Computed values

[rVV10] Se4 Sn1 Ti1 (C2/m, No. 12), -1.2% (100) biaxial strain: density of states within about 0.2 eV of the Fermi level = 0.380 states/eV per atom, energy relative to the unstrained cell = 1.601 meV/atom, mean in-plane stress, positive in tension = -0.930 GPa
[DD-PBE0] Br1 Cl4 Cs2 I1 Th1 (Cm, No. 8): calculated smallest direct gap = 6.880 eV
[DFT (PBEsol)] Mg3Sc3Au2 (P-62m), on the lattice of Mg3Sc3Rh2: resistivity from phonons at 300 K (in the basal plane) = 59.98 μΩ cm, resistivity from phonons at 300 K (along c) = 25.45 μΩ cm, electron-phonon coupling constant λ = 0.432, electrons' mean free path at 300 K = 4.384 nm
[MACE-MPA-0 (machine-learned potential)] Cu2CdSnSTe3 (Cm), at 1 GPa: lowest optical phonon at the zone centre (negative if imaginary) = 43.72 cm⁻¹
[r2SCAN meta-GGA] LaIrGaN (P4/nmm), on the lattice of LaPtGaN: resistivity at 300 K = 69.8 μΩ cm
[DFT (PBEsol)] CaPb2Te3 (Immm): formation energy = -0.79 eV/atom
[r2SCAN+SOC] Hg1 Mo1 O4 (C2/c, No. 15), +1.2% (100) biaxial strain: volume = 14.0 Å³/atom [lab value: unstrained Hg1 Mo1 O4 (C2/c): volume = 13.58 Å³/atom (diffraction)]
[PET-OMAD-S (machine-learned potential)] Ga3 In2 P5 (R3m, No. 160): elastic constant C44 = 31.60 GPa, Poisson's ratio (Hill average) = 0.281, Vickers hardness (empirical estimate) = 5.508 GPa, longitudinal speed of sound in a polycrystal = 5.198 km/s, transverse speed of sound in a polycrystal = 2.866 km/s, elastic Debye temperature = 338.3 K
[WC] N6 Ta2 Ti1 W3 (P3m1, No. 156): density of states within about 0.4 eV of the Fermi level = 0.373 states/eV per atom
[PET-OMAD-S (machine-learned potential)] Ga1 Nb5 (Cmmm, No. 65): formation energy = -0.12 eV/atom
[WC] Mg1 Se4 Zn3 (P4̄3m, No. 215): elastic constant C44 = 29.48 GPa, Poisson's ratio (Hill average) = 0.321, longitudinal speed of sound in a polycrystal = 4.141 km/s, transverse speed of sound in a polycrystal = 2.127 km/s, elastic Debye temperature = 246.0 K
[rVV10] Br2 Cl2 Ge1 In2 (Immm, No. 71): elastic Debye temperature = 149.9 K
[r2SCAN+D3(BJ)] Hf1 Te6 Ti1 (Pm, No. 6): density = 7.320 g/cm³, mean distance to the nearest neighbour = 2.842 Å, lattice constant a = 5.909 Å, lattice constant b = 3.832 Å, lattice constant c = 10.04 Å, β of the conventional cell = 98.04 °
[SevenNet-l3i5 (machine-learned potential)] B1 N1 Zr3 (R3̄, No. 148): lowest optical phonon at the zone centre (negative if imaginary) = 114.7 cm⁻¹
[PBEsol+DMFT] YRhPtAu (Pmmm): largest lasting moment of a d shell in the paramagnet = 0.144 μB, largest instantaneous moment of a d shell = 1.175 μB, mass enhancement of the quasiparticles = 1.137
[HSE06 hybrid DFT] Al4 Ir5 Mo2 Ru1 (I4/mmm, No. 139), ε_[100] = +1.6%, uniaxial: calculated band gap = 0.00 eV
[r2SCAN meta-GGA] La1 O6 Ta1 Ti1 (P3̄1c, No. 163), -0.5% (0001) biaxial strain: energy relative to the unstrained cell = 0.673 meV/atom, mean in-plane stress, positive in tension = -1.601 GPa
[DFT-LDA] NiAs-type NbS: volume = 15.0 Å³/atom [lab value: volume = 15.42 Å³/atom (diffraction)]
[r2SCAN meta-GGA] Ir1 P1 Sb1 (P2₁/c, No. 14), +3% (001) biaxial strain: volume = 19.5 Å³/atom
[PET-OMAD-S (machine-learned potential)] wurtzite MgTe (P6₃mc, No. 186): shear modulus (Hill average) = 11.44 GPa, Young's modulus (Hill average) = 31.06 GPa, energy relative to the zinc blende structure = -1.44 meV/atom, Poisson's ratio (Hill average) = 0.358, longitudinal speed of sound in a polycrystal = 3.694 km/s, transverse speed of sound in a polycrystal = 1.739 km/s
[r2SCAN meta-GGA] Ga4 S3 Se2 Te1 (P1, No. 1): hole mass (harmonic mean over directions) = 0.822 m_e, highest zone-centre vibration of the computed cell = 329.0 cm⁻¹, energy of mixing from Ga2SeTe2 and Ga2SeS2 in the Imm2 structure = 23.62 meV/atom
[MACE-MPA-0 (machine-learned potential)] ZrAgAl (P-6m2): volume = 18.9 Å³/atom
[WC] Ge1 Hf1 P1 (P4/nmm, No. 129): density of states within about 0.2 eV of the Fermi level = 0.325 states/eV per atom
[MACE-MPA-0 (machine-learned potential)] As1 N2 P1 Ti4 (P6̄m2, No. 187): formation energy = -1.37 eV/atom
[r2SCAN meta-GGA] Br4 Cl2 In1 Li2 Rb1 (P1̄, No. 2): mean distance from Br to its 3 nearest neighbours = 2.745 Å
[DFT (PBEsol)] Ti2TaZrN4 (I4/mmm): lowest optical phonon at the zone centre (negative if imaginary) = 158.6 cm⁻¹, resistivity from phonons at 300 K (in the basal plane) = 23.06 μΩ cm, resistivity from phonons at 300 K (along c) = 21.88 μΩ cm, electron-phonon coupling constant λ = 1.130, electrons' mean free path at 300 K = 2.595 nm
[DFT (PBEsol)] Sn1 Ti3 (Pm3̄m, No. 221) (remark: without LO-TO splitting): highest zone-center phonon = 246 cm-1
[AM05] Cu1 Pd1 Sc2 (Fm3̄m, No. 225): lowest optical phonon at the zone centre (negative if imaginary) = 91.06 cm⁻¹
[DFT (PBEsol)] Fe2 In1 Mo1 N1 (P4/mmm, No. 123): magnetic moment = 0.76 μB/atom
[PBEsol+D3(BJ)] Al1 O3 Si1 (P3̄1m, No. 162): calculated smallest direct gap = 5.532 eV
[optPBE-vdW] Au1 Ba1 Si1 (P6̄m2, No. 187): density of states within about 0.2 eV of the Fermi level = 0.819 states/eV per atom, mean Fermi velocity = 3.680 10⁵ m/s
[HSE06 hybrid DFT] Ir1 Rh2 S6 Te3 (C2/m, No. 12): volume = 21.0 Å³/atom